First-principles data

[DFT (PBEsol)] silver tantalum niobium oxide Ag2TaNbO6 in R-3, no. 148, uniaxial [0001] strain of -1%: mean electron mass = 0.45 electron masses
[MACE-MPA-0 (machine-learned potential)] tin germanide SnGe3 in P63mc, no. 186, biaxially strained by -1% in the (0001) plane (remark: without LO-TO splitting): top optical phonon = 245 cm⁻¹
[DFT-LDA] hcp Fe in P63/mmc, no. 194, +3.38% shear deformation between [1-100] and [11-20]: density of states within about 0.2 eV of the Fermi level = 1.135 states/eV per atom, mean Fermi velocity = 3.945 10⁵ m/s, energy relative to the unstrained cell = 7.368 meV/atom, shear stress = 7.286 GPa
[PET-OMAD-S (machine-learned potential)] magnesium gallium vanadium phosphide Mg2GaVP4 in I-4, no. 82, biaxially strained by +1% in the (100) plane: lowest optical phonon at the zone centre (negative if imaginary) = 86.26 cm⁻¹
[DFT (PBE)] Nb3W4 in Cm: shortest distance from Nb to its first shell of neighbours = 2.749 Å, longest distance from Nb to its first shell of neighbours = 3.279 Å
[DFT (PBE)] rubidium gallium aluminum oxide Rb6GaAlO6 in Cm, no. 8, biaxially strained by -3.6% in the (001) plane: lattice constant a = 7.129 Å, lattice constant b = 11.26 Å, lattice constant c = 7.224 Å, density = 4.153 g/cm³, mean distance to the nearest neighbour = 2.235 Å, shortest distance from O to its first shell of neighbours = 1.777 Å
[DFT (PBE)] Co5Pd3 intermetallic in P-6m2, no. 187, +1% [0001] uniaxial strain, lateral dimensions fixed: density of states within about 0.2 eV of the Fermi level = 1.094 states/eV per atom, spin polarisation near the Fermi level = -57.49 %, largest spin moment on one atom = 1.859 μB, energy relative to the unstrained cell = 1.234 meV/atom, uniaxial stress, positive in tension = 3.105 GPa
[HSE06@PBE] ZrSiC2 in Cm, at 6 GPa: calculated smallest direct gap = 0.800 eV
[WC] cobalt iron indium germanide Co4Fe2InGe in P4/nmm, no. 129 (remark: doubtful: it includes the strain energy of another functional's geometry): energy of formation = -0.07 eV per atom
[Tersoff (force field)] SiGe in Cm, no. 8: elastic Debye temperature = 449.0 K
[r2SCAN meta-GGA] WC-type MoN in P-6m2, no. 187, uniaxial [1-100] strain of -2%: volume = 10.0 Å³ per atom [measured: unstrained MoN (P63mc): volume 10.01 Å³/atom (diffraction)]
[MACE-MPA-0+D3(BJ) (machine-learned potential)] Na2AgInF6 in Fm-3m: volume = 17.7 Å³ per atom
[PBE+U] manganese copper vanadium oxide Mn3CuV2O9 in P3c1, no. 158: net moment = 0.93 μB per atom
[MACE-MPA-0 (machine-learned potential)] Zn5S4Se in R3m, no. 160: elastic constant C44 = 26.00 GPa
[PET-OMAD-S (machine-learned potential)] orthorhombic PtSi in Pnma, -0.8% uniaxial strain along [001]: volume = 14.8 Å³ per atom [measured: unstrained PtSi (Pnma): volume 14.95 Å³/atom (diffraction)]
[vdW-DF2] PtHg2 intermetallic in P4/mmm, no. 123, uniaxial [110] strain of +3%: volume = 25.5 Å³ per atom [measured: unstrained PtHg2 (P4/mmm): volume 21.33 Å³/atom (diffraction)]